Calculated properties

Crystal  Space group  System  Functional  Remark  net magnetization [μB per atom]  expt.
Co3CuNi4  P4/mmm  on the lattice of Co3CuAl4  DFT-r2SCAN  -  1.09  -
monoclinic TiV3SSe7  No. 6  in the unit cell of TiMo3SSe7  HSE12s  -  0.25  -
orthorhombic BaYb2NiO5  No. 71  uniaxial strain ε = -0.75% along [001]  DFT-HSE06  4f moments left out  0.22  -
trigonal Ba2EuSb2  No. 164  -  DFT-PBEsol  -  1.40  -
trigonal manganese thiogallate  No. 164  -  rVV10  not the ground state  0.70  -
tetragonal CoCu2  No. 139  -  DFT-PBEsol  -  0.52  -
Mn2SiGe  P21  -1.6% biaxial strain in the (001) plane  DFT-r2SCAN  -  1.04  unstrained MnSi0.5Ge0.5 (alloy, B20 cubic chiral, P213): saturation moment per atom 0.5 μB (high-field magnetization)
tetragonal GdGa2Sb  No. 123  -  DFT-HSE06  -  1.77  -
rhombohedral IrCo2NiGa4  No. 166  -  DFT-r2SCAN  -  0.27  -
trigonal SrFeRuO6  No. 162  -  MGGAC  doubtful: the run may have ended in a false, metastable or unconverged electronic or spin state  0.65  -
Co4Al3Si  P4/mmm  -  optPBE-vdW  -  0.16  -
hexagonal LiNi5  No. 189  -  MS0  -  0.57  -
tetragonal Fe5Ga  No. 123  -  MS1  -  2.03  -
tetragonal Co2Al3  No. 139  -  revTPSS  -  0.22  -
Sr2CuF8  C2/m  -  DFT-HSE06  -  0.09  -
tetragonal BaRuO4  No. 141  in the unit cell of CaRuO4  DFT (LDA)  -  0.00  -